HISS run on SrHN in I4mm, (110) surface, 10.6 Å film finished: calculated smallest direct gap = 2.315 eV
TASK run on PbSe2 in I4/mcm finished: calculated smallest direct gap = 0.991 eV
HSE run on (010)-oriented orthorhombic BeCd2SeTe2 surface in Imm2, orthorhombic, slab thickness = 8.5 Å finished: calculated smallest direct gap = 2.011 eV
HSE12s run on (100)-oriented monoclinic CsCu2Cl2I surface in P2_1/m, monoclinic, slab thickness = 14.1 Å finished: calculated smallest direct gap = 3.792 eV
LDA run on (100)-oriented monoclinic Sc2Se3 surface in P2_1/m, monoclinic, slab thickness = 13.0 Å finished: calculated smallest direct gap = 1.102 eV [measured: bulk Sc2Se3 (Fddd): band gap 2.13 eV]
r2SCAN+rVV10+SOC run on (100)-oriented monoclinic Pb2Sn2SeTe3 surface in C2/m, monoclinic, slab thickness = 21.8 Å finished: calculated smallest direct gap = 0.199 eV
sX-LDA run on tetragonal LiNbWO6 in P-42_1m, tetragonal finished: calculated smallest direct gap = 3.752 eV
BEEF-vdW run on Al5P2As2Sb in Cm finished: calculated smallest direct gap = 1.209 eV
TASK run on (10-10)-oriented hexagonal HfPo surface in P6_3/mmc, hexagonal, slab thickness = 12.8 Å finished: calculated smallest direct gap = 0.156 eV
r²SCAN run on (11-20)-oriented rhombohedral Na4CdAs2 surface in R-3m, rhombohedral, slab thickness = 5.1 Å finished: calculated smallest direct gap = 1.185 eV
r2SCAN+D3(BJ) run on orthorhombic ordered Cd0.6Zn0.4S in Imm2, orthorhombic finished: calculated smallest direct gap = 1.867 eV
evGW0@r2SCAN run on triclinic HgTeCl in P-1, triclinic, ultrathin sheet, 1-layer finished: calculated smallest direct gap = 3.318 eV
HSE run on ZnSnO3 in Pnc2 finished: calculated smallest direct gap = 2.914 eV [measured: ZnSnO3 (R-3): band gap 3.7 eV (powder, optical absorption)]
HISS run on (010)-oriented orthorhombic InAl2AsSb2 surface in Imm2, orthorhombic, slab thickness = 19.4 Å finished: calculated smallest direct gap = 1.957 eV
HSE12 run on (001)-oriented monoclinic NaAsS2 surface in C2/c, monoclinic, slab thickness = 8.2 Å finished: calculated smallest direct gap = 2.114 eV [measured: bulk NaAsS2 (P21/c): band gap 2.23 eV]
HSEsol run on Mg2ZnTe3 in Cc, (010) surface, 13.4 Å film finished: calculated smallest direct gap = 2.937 eV
HISS run on SnTeS4 in Pmn21 finished: calculated smallest direct gap = 1.700 eV, hole mass (harmonic mean over directions) = 0.653 m_e
HSE03 run on (100)-oriented tetragonal Mg2CdZn2Te5 surface in I-4m2, tetragonal, slab thickness = 8.9 Å finished: calculated smallest direct gap = 2.481 eV
GGA-PBEsol run on (100)-oriented tetragonal SrCu2SiS4 surface in I-42m, tetragonal, slab thickness = 15.3 Å finished: calculated smallest direct gap = 1.405 eV [measured: bulk SrCu2SiS4 (P31): smallest direct gap 3.4 eV (powder, diffuse reflectance)]
r2SCAN+D3(BJ) run on orthorhombic AuHS in Aem2, orthorhombic finished: calculated smallest direct gap = 2.166 eV
PBEsol+D3(BJ) run on (001)-oriented orthorhombic ordered Mg0.5Zn0.5S surface in Pnma, orthorhombic, slab thickness = 20.6 Å finished: calculated smallest direct gap = 2.071 eV
HSE12 run on (010)-oriented monoclinic LaPbO2Cl surface in P2_1/m, monoclinic, slab thickness = 8.2 Å finished: calculated smallest direct gap = 4.386 eV
HSE run on In3AlAs2Sb2 in P3m1, (11-20) surface, 10.9 Å film finished: calculated smallest direct gap = 1.319 eV
r²SCAN run on (10-10)-oriented trigonal Pb2CdSTe2 surface in P-3m1, trigonal, slab thickness = 11.3 Å finished: calculated smallest direct gap = 0.560 eV
r²SCAN run on tetragonal Cs2SCl4Br2 in I4/mmm, tetragonal finished: calculated smallest direct gap = 2.346 eV
HSE06+D3(BJ) run on rhombohedral Sn3TeSe8 in R-3m, rhombohedral, ultrathin sheet, 2L finished: calculated smallest direct gap = 1.457 eV
HSEsol run on tetragonal LiAlSe2 in I-42d, tetragonal finished: calculated smallest direct gap = 3.866 eV [measured: LiAlSe2 (Pna21): band gap 3.6 eV (powder, optical band gap)]
HSE run on (11-20)-oriented trigonal RaSr2S3 surface in P-3m1, trigonal, slab thickness = 8.7 Å finished: calculated smallest direct gap = 2.979 eV
HISS run on (010)-oriented monoclinic SrYCuS3 surface in P2_1/m, monoclinic, slab thickness = 7.7 Å finished: calculated smallest direct gap = 3.209 eV
r2SCAN+rVV10 run on (001)-oriented orthorhombic ZrP2O7 surface in Pnnm, orthorhombic, slab thickness = 10.9 Å finished: calculated smallest direct gap = 3.244 eV
HSE run on rhombohedral AlBN2 in R3m, rhombohedral finished: calculated smallest direct gap = 5.380 eV
HSE run on Sr4CaO5 in I4/m, (110) surface, 16.9 Å film finished: calculated smallest direct gap = 3.345 eV